low tridymite (SiO2) (Cc): calculated and measured properties

Volume. Measurements give 14.74 Å³/atom (298 K, diffraction). Calculations give 15.38 Å³/atom with PBE0 and 14.79 Å³/atom with r2SCAN.